Simulation summary

SevenNet-0+D3(BJ) (machine-learned potential) predicts that TaN (I4_1md, no. 109) (biaxially strained by +1% in the (001) plane) has a volume of 10.9 Å³ per atom. Experimentally, unstrained TaN (P6/mmm) has a volume of 11.28 Å³/atom (diffraction).

PBEsol+D3(BJ) predicts that KMgSb (P4/nmm, no. 129) has a volume of 29.4 Å³ per atom. Experiment gives it a volume of 31.65 Å³/atom (diffraction).

DFT-PBEsol gives Sc2Y2AlN5 (R3m, no. 160) (P = 20 GPa) a volume of 10.9 Å³ per atom.

MACE-MPA-0 (machine-learned potential) gives ZnHgSSe (Pmm2, no. 25) (biaxially strained by +3% in the (001) plane) a volume of 25.8 Å³ per atom.

rev-vdW-DF2 predicts that ordered NbSe1.5Te0.5 (P3m1, no. 156) (P = 4 GPa) has a volume of 21.5 Å³ per atom.

DFT-PBEsol gives AgNO3 (R3c) (-1% uniaxial strain along [0001]) a volume of 12.6 Å³ per atom. Experiment gives unstrained AgNO3 (Pbca) a volume of 12.97 Å³/atom (diffraction).

MACE-MPA-0 (machine-learned potential) predicts that TiTaSi4 (Amm2, no. 38) (biaxially strained by -0.75% in the (001) plane) has a volume of 14.3 Å³ per atom.

CHGNet 0.3.0 (machine-learned potential) gives ordered Hf0.5Zr0.5O2 (Pc, no. 7) a volume of 11.5 Å³ per atom.

DFT-PBE gives zinc-blende InP (F-43m, no. 216) a volume of 26.4 Å³ per atom. Experimentally, InP (F-43m) has a volume of 25.27 Å³/atom (diffraction).

GFN1-xTB (tight binding) predicts that zinc-blende AlP (F-43m, no. 216) (biaxially strained by -2% in the (110) plane) has a volume of 20.9 Å³ per atom.

SevenNet-0 (machine-learned potential) predicts that Zr3Sn (Fm-3m) (+1.5% uniaxial strain along [111]) has a volume of 22.5 Å³ per atom. Experiment gives unstrained Zr3Sn (Pm-3n) a volume of 22.31 Å³/atom (diffraction).

PET-OMat-S+D3(BJ) (machine-learned potential) predicts that CuBiCl4 (C2/m, no. 12) has a volume of 25.2 Å³ per atom.